BiHf2Sc2Sb (I4mm) was studied in PET-OMat-S (machine-learned potential), where its heat of formation equals -0.5 eV atom⁻¹.
InKRb2Br4 (P2/m) (+2% uniaxial strain along [001]) was studied in PBEsol (remark: without LO-TO splitting), where its highest Γ-point phonon frequency equals 118 1/cm.
Within PBEsol, ZnHg2Cd2S5 (R3m) is found to have a G_Hill of 18.43 GPa, a VRH-averaged elastic modulus E of 50.36 GPa, a C11 of 90.27 GPa, a C12 of 48.53 GPa and a C13 of 45.83 GPa.
Within PBEsol, BiSbO4 (Cm) is found to have a K_0 of 99 GPa.
Within BEEF-vdW, Al4LiIr5 (P4/mmm) is found to have a heat of formation of -0.8 eV atom⁻¹.
Rb3CsBr8 (Cm) was studied in Hartree-Fock (remark: doubtful: it includes the strain energy of another functional's geometry), where its formation energy referenced to the C2/m phases of CsBr2 and RbBr2 equals 1.693 meV/atom.
Within HSE06, ilmenite NiTiO3 (R-3) (remark: not the ground state) is found to have a net spin moment of 0.4 μ_B/atom. Experimentally, it has a saturation moment per atom of 0.446 μB (in a saturating field, 1.5 K, pulsed-field magnetisation).
TiSe (Pm-3m) was studied in PBEsol, where its λ equals 0.355 and its electron mean free path at 300 K equals 7.132 nm.
Within sX-LDA, BaMg2Bi2 (I4/mmm) is found to have a calculated smallest valence-to-conduction band gap at the same k-point of 0.513 eV.
Within LDA, ZrIn3Y3Te8 (R-3m) (remark: doubtful: it includes the strain energy of another functional's geometry) is found to have a heat of formation of -0.9 eV atom⁻¹.
Within r2SCAN, MgCa2Te3 (Cc) is found to have a softest optical mode frequency at q = 0 (negative if unstable) of 28.37 1/cm, an average ε_∞ of 4.261 and a n_∞ (orientational average) of 2.064.
MgBaCO3F2 (P6_3/m) was studied in HSE06, where its calculated smallest valence-to-conduction band gap at the same k-point equals 7.867 eV.